{"formula": "rock-salt PbSe", "sg": "Fm-3m", "case": "at 4 GPa", "xc": "r²SCAN", "melting temperature T_m [K]": 1592, "experimental value": "PbSe (Fm-3m) at ambient pressure: melting point = 1065 °C (maximum melting point)"}
{"formula": "rock-salt strontium oxide", "xc": "r²SCAN", "melting temperature T_m [K]": 2676, "experimental value": "melting point = 2804 K (handbook value)"}
{"formula": "rock-salt barium sulfide", "xc": "r²SCAN", "melting temperature T_m [K]": 2323, "experimental value": "melting point = 2500 K (CRC Handbook value)"}
{"formula": "orthorhombic indium(I) bromide", "sg": "Cmcm", "case": "3 GPa", "xc": "r²SCAN", "melting temperature T_m [K]": 609.7, "experimental value": "InBr (Cmcm) at ambient pressure: melting point = 285 °C"}